mTASK gives Zn₃SSeTe (No. 44) an electron effective mass m* of 0.19 m₀.

optB88-vdW gives Fe₂CoGe (No. 123) (-1% biaxial strain in the (100) plane) a DOS within ~0.2 eV of EF of 0.975 states/eV per atom, a Fermi-surface average of vF of 1.797 10⁵ m/s, a spin polarisation near the Fermi level of -72.22 % and a largest on-site spin moment of 2.317 μ_B.

DFT (r2SCAN) predicts that Sc3MgIn2 (P4/mmm) has a mass density of 4.796 g cm⁻³, an average distance from each atom to its closest neighbor of 3.067 angstrom, an a of 3.557 angstrom, a lattice parameter c of 10.64 angstrom and a ⟨d⟩ from the Mg site to its 8 NNs of 3.064 angstrom.

LAK gives La₂InN (No. 194) (remark: doubtful: it includes the strain energy of another functional's geometry) a ΔEf of -0.9 eV atom⁻¹.

HISS+SOC gives zinc pyroarsenate (Zn₂As₂O₇) (No. 15) an atomic volume of 12 A^3/atom.

SevenNet-l3i5 (machine-learned potential) gives Mo2Al3 (C2/m) (remark: doubtful: it relaxed to a cell whose proportions differ from the given one's by over 8%; without LO-TO splitting) a highest phonon wavenumber at q = 0 (without LO–TO splitting) of 309 cm^-1.

MACE-MPA-0 (machine-learned potential) gives SrCaLa₂Au (No. 123) an atomic volume of 41 A^3/atom.

DFT (r2SCAN) gives Mg₂AgInS₄ (No. 8) (remark: without LO-TO splitting) a highest phonon wavenumber at q = 0 (without LO–TO splitting) of 382 cm^-1.

DFT-PBEsol gives CaBi₂O₆ (No. 162) a lowest optical phonon frequency at Γ (imaginary shown as negative) of 72.31 cm^-1.

HSE06+D3(BJ) predicts that SiSTe (No. 166) has a calculated band gap Eg of 0.0 eV.

rVV10 gives W₃MoS₄O₄ (No. 6) (-1% uniaxial strain along [100]) (remark: without LO-TO splitting) a highest phonon wavenumber at q = 0 (without LO–TO splitting) of 607 cm^-1.

MACE-MPA-0 (machine-learned potential) gives BeAg₂SnTeSe₃ (No. 1) a polycrystalline shear wave velocity of 1.648 km/s and a θD from the mean sound velocity of 185.3 K.

EAM (force field) gives Pd₅Pb (No. 155) (remark: without LO-TO splitting) a highest phonon wavenumber at q = 0 (without LO–TO splitting) of 173 cm^-1.

r2SCAN+rVV10 predicts that ZnGa₂STe₂Se (No. 1) (-0.8% biaxial strain in the (100) plane) has a calculated band gap Eg of 1.3 eV.

optB86b-vdW predicts that RhPtCu₄ (No. 123) has a DOS within ~0.2 eV of EF of 0.772 states/eV per atom.

When SrCN2 (R-3m) is measured, the volume is 17.12 Å³/atom (293 K, diffraction). DFT-PBEsol predicts that β-strontium carbodiimide has an atomic volume of 17 A^3/atom.